{"compound": "MgGeN₂", "space_group": "P3m1", "method": "PBEsol", "lattice parameter along the a axis [Å]": 3.209, "cell length c [Å]": 5.369, "mass per unit volume [g/cc]": 4.333, "average distance from each atom to its closest neighbor [Å]": 1.875, "experiment": "MgGeN2 (Pna21): density 4.41 g/cm³ (X-ray density, X-ray powder diffraction)"}
{"compound": "MgHg2Te3", "space_group": "I-4m2", "system": "(100) surface, 4.6 Å film", "method": "r2SCAN", "valence band maximum below the vacuum level [eV]": 5.49}
{"compound": "MgCNi₃", "space_group": "R-3m", "system": "N_C, site fraction 1/7", "method": "PBEsol", "remark": "doubtful", "electronic density of states near the Fermi level (within about 0.4 eV) [states/eV per atom]": 0.679}
{"compound": "HfNbSeSTe₂", "system": "atomically thin sheet", "method": "PBEsol", "electronic density of states near the Fermi level (within about 0.4 eV) [states/eV per atom]": 0.505}
{"compound": "Ba2MnO3", "space_group": "C2/c", "system": "Cr substituting for Mn, 1 in 4", "method": "PBE", "remark": "not the ground state", "ΔE_sub [eV]": 0.37}
{"compound": "MoReS4", "space_group": "C2/m", "method": "PBE+D3(BJ)", "V/N [Å3/atom]": 17.0}
{"compound": "Pd₂AgSn₂", "space_group": "P3m1", "method": "PET-OMat-S (machine-learned potential)", "lowest optical-branch frequency at the BZ center (negative for an imaginary mode) [cm⁻¹]": 73.68}
{"compound": "CuAu₇", "space_group": "Fm-3m", "method": "r2SCAN", "formation energy from the elements [eV atom⁻¹]": 0.01}
{"compound": "Ta₄NbVN₆", "space_group": "P-6", "method": "optB88-vdW", "remark": "doubtful: it includes the strain energy of another functional's geometry", "ΔH_mix relative to Ta₂VN₃ (P-6) and Ta₂NbN₃ (P-6) [meV atom⁻¹]": -0.839}
{"compound": "rutile SnO2", "space_group": "P42/mnm", "system": "N substituting for O, 1 in 16", "method": "PBEsol", "ΔE_sub [eV]": 4.52}
{"compound": "zinc-blende CdSe", "space_group": "F-43m", "system": "(110) surface, 8.8 Å film", "method": "MS2", "electron affinity (EA) [eV]": 4.22, "experiment": "CdSe (P63mc): electron affinity 4.95 eV (approximate value)"}
{"compound": "Zn₂Al₅", "space_group": "C2/m", "system": "Ni_Zn, site fraction 1/10", "method": "LDA", "electronic density of states near the Fermi level (within about 0.4 eV) [states/eV per atom]": 0.370}
{"compound": "ReSTe", "space_group": "P6₃mc", "method": "PBE+D3(BJ)", "lattice parameter along the a axis [Å]": 3.236, "cell length c [Å]": 13.12, "mass per unit volume [g/cc]": 9.651, "average distance from each atom to its closest neighbor [Å]": 2.500, "average spacing between adjacent layers [Å]": 6.561}
{"compound": "rock-salt SnTe", "space_group": "Fm-3m", "system": "(110) facet, film 11.3 angstroms in thickness", "method": "revPBE", "WF [eV]": 4.22, "experiment": "SnTe (cubic, Fm-3m): work function 5.4 eV (298 K)"}
{"compound": "Cd₃SSeTe", "space_group": "P3m1", "system": "(11-20) facet, film 4.3 angstroms in thickness", "method": "PBEsol", "valence band maximum below the vacuum level [eV]": 5.66}
{"compound": "CoNiSn₄", "space_group": "P4/mmm", "method": "PBEsol", "lattice parameter along the a axis [Å]": 4.348, "cell length c [Å]": 6.133}
{"compound": "B1 PbSe", "system": "V_Pb (q = 0), 32-atom cell, Se-rich growth conditions", "method": "PET-OMat-S (machine-learned potential)", "formation energy [eV]": 0.81}
{"compound": "VGaSb", "space_group": "P3₁12", "system": "(0001) facet, film 4.6 angstroms in thickness", "method": "PBEsol", "electronic density of states near the Fermi level (within about 0.2 eV) [states/eV per atom]": 0.566, "max. atomic spin moment ms [μB]": 0.000}
{"compound": "MgCd2Zn3O6", "space_group": "P3m1", "method": "PBE", "calculated largest gap near EF [eV]": 0.318, "calculated energy of the lowest unoccupied state relative to the highest occupied state [eV]": 0.318}
{"compound": "AuCu₃", "space_group": "R-3m", "method": "PET-OMat-S (machine-learned potential)", "V/N [Å3/atom]": 13.7, "experiment": "AuCu3 (Pm-3m): volume 13.08 Å³/atom (diffraction)"}
{"compound": "LuIn₃", "space_group": "Pm-3m", "system": "(111) facet, film 10.3 angstroms in thickness", "method": "PBE", "WF [eV]": 4.03}
{"compound": "Pb3ZrTi2O9", "space_group": "P4mm", "system": "neutral Pb vacancy (site 3 of 3), 30-atom cell, from the pure elements", "method": "MACE-MPA-0 (machine-learned potential)", "formation energy [eV]": 4.06}
{"compound": "ordered PbS₀.₅Se₀.₅", "space_group": "R-3m", "system": "(11-20) facet, film 4.3 angstroms in thickness", "method": "PBEsol", "calculated band gap [eV]": 1.65, "experiment": "bulk PbS0.5Se0.5 (alloy, Fm-3m): band gap 0.33 eV (300 K)"}
{"compound": "ordered Si₁.₅Sn₀.₅C", "space_group": "P1", "method": "PBEsol", "incompressibility [GPa]": 128}
{"compound": "Sn₃S₅Se", "space_group": "R3", "system": "atomically thin sheet, 2L", "method": "PBE", "remark": "doubtful", "electron affinity (EA) [eV]": 5.34}
{"compound": "ordered GaAs₀.₂Sb₀.₈", "space_group": "Cm", "system": "(010) facet, film 8.5 angstroms in thickness", "method": "LDA", "remark": "doubtful: it includes the strain energy of another functional's geometry", "surface energy per unit area [J/m2]": 0.67}
{"compound": "Sn₂Si₃CGe₄", "space_group": "Cm", "method": "PET-OMat-S (machine-learned potential)", "incompressibility [GPa]": 67}
{"compound": "CV₂", "space_group": "P-3m1", "method": "PBEsol", "electronic density of states near the Fermi level (within about 0.2 eV) [states/eV per atom]": 0.549, "avg. Fermi velocity vF [10⁵ m/s]": 2.136}
{"compound": "Ga2Al2Se3S3", "space_group": "Cm", "method": "PBE", "remark": "doubtful: it includes the strain energy of another functional's geometry", "formation energy from the elements [eV atom⁻¹]": -0.70}
{"compound": "CdCl₂", "space_group": "R-3m", "system": "atomically thin sheet, layer number N = 1", "method": "PBEsol+D3", "cleavage energy Ecl [J/m2]": 0.25}
{"compound": "Pd", "system": "(111) slab, thickness ~11 Å, Ni replacing the outermost Pd atoms", "method": "PBEsol", "calculated band gap [eV]": 0.00}
{"compound": "Ru₂CoNi₃Al₆", "space_group": "Cmmm", "method": "r2SCAN+rVV10", "V/N [Å3/atom]": 12.1}